First-principles data

Calculations on trigonal Mg₃Se₅TeZn₃ in P3m1 with PBEsol yield a bulk modulus K of 53 GPa. Calculations on monoclinic ordered La₄AsSbSe₀.₅S₁.₅ in C2/m with PET-OMat-S (machine-learned potential) yield a bulk modulus K of 65 GPa. With PET-OMat-S (machine-learned potential), we obtain for tetragonal intermetallic W₃Ir₂Ni in P4/mmm a bulk modulus K of 294 GPa. Calculations on rhombohedral intermetallic Ti₂V₃Rh in R3̄m (lattice fixed to that of Hf₂V₃Rh) with PBEsol yield a bulk modulus K of 130 GPa. With r²SCAN, we obtain for tetragonal intermetallic IrPtNi₄Al₆ in I4mm a bulk modulus K of 191 GPa. Calculations on orthorhombic AlCaNO in Pca2₁ with SevenNet-l3i5 (machine-learned potential) yield a bulk modulus K of 119 GPa. Calculations on orthorhombic iron tin silicide Fe₅Sn₂Si in Cmmm with PET-OMat-S (machine-learned potential) (remark: not the ground state) yield a bulk modulus K of 34 GPa. Measurements on Sn (I4/mmm) find a bulk modulus of 56.65 GPa (body-centered tetragonal, high-pressure phase, extrapolated to zero pressure, diamond anvil XRD). With r²SCAN, we obtain for bct Sn in I4/mmm a bulk modulus K of 49 GPa. With MACE-MPA-0 (machine-learned potential), we obtain for monoclinic S₂Sc₃Te₂ in C2/m a bulk modulus K of 40 GPa. Calculations on tetragonal chromium nickel nitride Cr₃NiN in P4̄m2 with r²SCAN yield a bulk modulus K of 280 GPa. Calculations on tetragonal ordered Mo₀.₂₅W₀.₇₅Co₂ in P4̄m2 with SevenNet-l3i5 (machine-learned potential) yield a bulk modulus K of 316 GPa. Calculations on monoclinic scandium chromium nitride Sc₃CrN₄ in P2/c with PET-OMat-S (machine-learned potential) (remark: not the ground state) yield a bulk modulus K of 211 GPa. With HSE06, we obtain for tetragonal BCaLiN₂ in I4̄m2 a bulk modulus K of 65 GPa. Experiment gives AgGaS2 (I-42d) a bulk modulus of 72.2 GPa (average of published measurements). With PBEsol, we obtain for trigonal silver gallium sulfide AgGaS₂ in P3m1 a bulk modulus K of 85 GPa. Calculations on orthorhombic intermetallic NiRuCu₃ in Imm2 with SevenNet-l3i5 (machine-learned potential) yield a bulk modulus K of 185 GPa. Experiment gives InN (rock-salt, Fm-3m) a bulk modulus of 163 GPa (high-pressure phase, zero-pressure value, energy-dispersive XRD). With vdW-DF-C09, we obtain for B1 InN (P = 1 GPa) a bulk modulus K of 173 GPa. With MACE-MPA-0 (machine-learned potential), we obtain for orthorhombic intermetallic Hf₄Zr₂InBi₂ in Amm2 a bulk modulus K of 104 GPa. With r²SCAN, we obtain for ZnLa2MnO6 in R-3 a bulk modulus K of 176 GPa. Calculations on AlCHf₂ MAX phase in P6₃/mmc with r²SCAN yield a bulk modulus K of 145 GPa. Calculations on Co4Ni5In in P4/mmm with r²SCAN yield a bulk modulus K of 185 GPa. With MACE-MPA-0 (machine-learned potential), we obtain for rhombohedral cadmium zinc selenide Cd₂Zn₅Se₇ in R3m a bulk modulus K of 50 GPa. Calculations on Ga4AlB3As8 in Pmm2 with PET-OMat-S (machine-learned potential) yield a bulk modulus K of 79 GPa. Calculations on tetragonal intermetallic NbRu₅CoAl₅ in I4̄m2 with PBEsol yield a bulk modulus K of 222 GPa. Calculations on RuGe2 in I4/mcm with PET-MAD-S 1.6 (machine-learned potential) yield a bulk modulus K of 133 GPa.